{"formula": "rock-salt ScAs", "sg": "Fm-3m", "xc": "DFT (PBEsol)", "volume [Å³ per atom]": 19.8, "expt.": "volume = 20.39 Å³/atom (diffraction)"}
{"formula": "VTaO4", "sg": "I-4m2", "xc": "DFT (PBEsol)", "volume [Å³ per atom]": 12.1}
{"formula": "3C-SiC", "sg": "F-43m", "case": "-1% uniaxial strain along [001]", "xc": "DFT (PBE)", "hole mass (harmonic mean over directions) [m_e]": 0.496, "energy relative to the unstrained cell [meV/atom]": 1.050, "uniaxial stress, positive in tension [GPa]": -3.182, "expt.": "unstrained SiC (3C, F-43m): hole mass = 0.45 m_e"}
{"formula": "Rb3VO8", "sg": "I-42m, No. 121", "xc": "DFT (PBEsol)", "shear modulus (Hill average) [GPa]": 15.28, "Young's modulus (Hill average) [GPa]": 39.83, "elastic constant C11 [GPa]": 75.21, "elastic constant C12 [GPa]": 22.47, "elastic constant C13 [GPa]": 17.14}
{"formula": "niobium monoxide", "sg": "Pm-3m, No. 221", "xc": "DFT (PBEsol)", "density of states within about 0.2 eV of the Fermi level [states/eV per atom]": 0.370, "shear modulus (Hill average) [GPa]": 156.4, "Young's modulus (Hill average) [GPa]": 392.4, "elastic constant C11 [GPa]": 577.5, "elastic constant C12 [GPa]": 110.6, "elastic constant C44 [GPa]": 119.0}
{"formula": "AlTiC2", "sg": "R-3m, No. 166", "xc": "DFT (PBEsol)", "lowest optical phonon at the zone centre (negative if imaginary) [cm⁻¹]": 225.0, "resistivity from phonons at 300 K (in the basal plane) [μΩ cm]": 12.25, "resistivity from phonons at 300 K (along c) [μΩ cm]": 22.64, "electron-phonon coupling constant λ": 0.507, "electrons' mean free path at 300 K [nm]": 6.851}
{"formula": "TaSiN2", "sg": "P3m1, No. 156", "xc": "MACE-MPA-0 (machine-learned potential)", "lowest optical phonon at the zone centre (negative if imaginary) [cm⁻¹]": 158.0}
{"formula": "Y3MgTl2", "sg": "P-3m1, No. 164", "xc": "DFT-LDA", "volume [Å³ per atom]": 25.1}
{"formula": "Ti", "sg": "Fm-3m", "xc": "GFN1-xTB (tight binding)", "volume [Å³ per atom]": 18.4, "expt.": "Ti (P63/mmc): volume = 17.66 Å³/atom (diffraction)"}
{"formula": "Zr2Ni", "sg": "I4/mcm, No. 140", "xc": "DFT (PBEsol)", "volume [Å³ per atom]": 17.7, "expt.": "volume = 18.32 Å³/atom (diffraction)"}
{"formula": "rock salt barium selenide", "sg": "Fm-3m, No. 225", "case": "(001) in-plane biaxial strain of +2%", "xc": "DFT (PBEsol)", "volume [Å³ per atom]": 36.5, "expt.": "unstrained BaSe (Fm-3m): volume = 35.94 Å³/atom (diffraction)"}
{"formula": "cadmoselite (cadmium selenide)", "xc": "Stillinger-Weber (force field)", "shear modulus (Hill average) [GPa]": 31.29, "Young's modulus (Hill average) [GPa]": 78.57, "elastic constant C11 [GPa]": 97.11, "elastic constant C12 [GPa]": 33.85, "elastic constant C13 [GPa]": 29.66, "elastic constant C33 [GPa]": 101.3, "expt.": "shear modulus = 15.3 GPa, Young's modulus = 42 GPa, C11 = 74.1 GPa, C12 = 45.2 GPa (hexagonal, point group 6mm, single crystal), C13 = 39.3 GPa (hexagonal, point group 6mm, single crystal), C33 = 84.3 GPa (hexagonal, single crystal, 298 K)"}
{"formula": "antifluorite Na2Se", "sg": "Fm-3m", "case": "at 1 GPa", "xc": "DFT (PBEsol)", "volume [Å³ per atom]": 24.9, "expt.": "Na2Se (Fm-3m) at ambient pressure: volume = 26.31 Å³/atom (diffraction)"}
{"formula": "cubic cesium potassium antimonide", "xc": "AM05", "volume [Å³ per atom]": 40.2}
{"formula": "AgAl", "sg": "P6_3/mmc, No. 194", "xc": "DFT-LDA", "density of states within about 0.2 eV of the Fermi level [states/eV per atom]": 0.329, "mean Fermi velocity [10⁵ m/s]": 8.225}
{"formula": "altaite (lead telluride)", "xc": "DFT (PBEsol)", "volume [Å³ per atom]": 33.4, "expt.": "volume = 33.36 Å³/atom (120 K, diffraction)"}